Calculated properties

Q: What does PBEsol give for LiYF4 (space group P4/mmm)?
A: The calculated lowest direct band-gap energy E_dir is 7.036 eV.
In the lab, LiYF4 (I41/a) shows a band gap of 10.48 eV.

Task: estimate the LDA (VWN) result for tetragonal AgInCl₄ (space group #82) (under 3 GPa pressure).
Answer: calculated energy gap 2.1 eV

Q: What does PBEsol give for tetragonal Zr₂Ru₃In (space group #123)?
A: The basal-plane resistivity scaling figure of merit (ρ0λ) is 15.50 10⁻¹⁶ Ω m², the product of resistivity and electron mean free path along the c direction is 11.81 10⁻¹⁶ Ω m², the Hill-averaged Poisson ratio is 0.302, the speed of sound (longitudinal, polycrystalline) is 5.584 km s⁻¹, the transverse elastic wave velocity in the polycrystal is 2.971 km s⁻¹ and the Debye characteristic temperature from elastic data is 387.0 K.

Q: What does LDA give for Co2B (space group I4/mcm) (-0.8% biaxial strain in the (001) plane)?
A: The DOS near EF (about ±0.2 eV) is 1.059 states/eV per atom, the degree of spin polarisation around EF is -50.48 % and the maximum atom-resolved spin moment is 0.884 Bohr magnetons.
In experiments on unstrained Co2B (tetragonal I4/mcm), the ordered moment is 0.76 μB (for Co, magnetization).

Task: estimate the CAM-B3LYP result for monoclinic HfZrSnS₆ (space group #8).
Answer: calculated lowest direct band-gap energy E_dir 5.085 eV

Q: What does MACE-MPA-0 (machine-learned potential) give for tetragonal Li₂AgSbS₄ (space group #121)?
A: The lowest optical-branch frequency at the BZ center (negative for an imaginary mode) is 56.18 cm-1.

Task: estimate the OFR2 result for Pd5Ni (space group P4/mmm).
Answer: mean atomic volume 14 Å3/atom

Q: What does r²SCAN give for AlBNP (space group Pmc21)?
A: The calculated lowest direct band-gap energy E_dir is 1.411 eV.

Q: What does HSE06 give for beta-magnesium silicide (-1% strain applied along the [111] axis)?
A: The calculated energy gap is 0.5 eV.
In experiments on unstrained Mg2Si (Fm-3m), the band gap is 0.8 eV (approximate value).

Task: estimate the r²SCAN result for CaLaIn4 (space group Imm2) (-3% uniaxial strain along [100]).
Answer: largest Ca–ligand distance in the first coordination shell 3.490 Å and mean ε_trans 1.031 %

Q: What does PBEsol give for orthorhombic CsAuPbTe₂ (space group #67) (lattice parameters set to CsAuCdTe₂ values)?
A: The calculated energy gap is 0.0 eV.

Q: What does HSE06 give for Au3In (space group Pm-3m)?
A: The mean atomic volume is 18 Å3/atom.
In the lab, Au3In (Pmmn) shows a volume of 17.98 Å³/atom (diffraction).

Task: estimate the WC result for tetragonal ordered AlAs₀.₈Sb₀.₂ (space group #82) (remark: doubtful: it includes the strain energy of another functional's geometry).
Answer: enthalpy of formation -0.4 eV atom⁻¹

Task: estimate the r²SCAN result for CuAgCdGeTe4 (space group I-4).
Answer: enthalpy of formation -0.2 eV atom⁻¹

Q: What does HSE06 give for ZnO (space group P63mc) (-0.5% biaxial strain in the (11-20) plane)?
A: The mean atomic volume is 12 Å3/atom.

Q: What does HSE06 give for rhombohedral RbInO₂ (space group #160)?
A: The calculated lowest direct band-gap energy E_dir is 3.759 eV.

Q: What does LDA give for CuAu2SbSe4 (space group I-4)?
A: The DOS near EF (about ±0.4 eV) is 0.422 states/eV per atom.

Task: estimate the HSE06 result for cubic Ca₄Pd (space group #221).
Answer: DOS near EF (about ±0.2 eV) 0.585 states/eV per atom

Task: estimate the LDA result for cubic MgHfIrTl (space group #216).
Answer: lowest optical-branch frequency at the BZ center (negative for an imaginary mode) 126.0 cm-1

Q: What does PBEsol give for tetragonal PtCdAg₂ (space group #99)?
A: The bulk modulus is 135 GPa.

Q: What does PBEsol give for monoclinic ordered Sn₀.₄Si₀.₂Ge₀.₄ (space group #8)?
A: The transverse elastic wave velocity in the polycrystal is 2.585 km s⁻¹ and the Debye characteristic temperature from elastic data is 286.4 K.

Task: estimate the PET-OMat-S (machine-learned potential) result for orthorhombic Hf₂AlN₃ (space group #71).
Answer: enthalpy of formation -1.5 eV atom⁻¹

Task: estimate the HSE06 result for HAlSe2 (space group Cm).
Answer: calculated energy gap 3.0 eV

Task: estimate the PET-MAD-S 1.6 (machine-learned potential) result for tetragonal AgIn₅S₈ (space group #111).
Answer: mean atomic volume 26 Å3/atom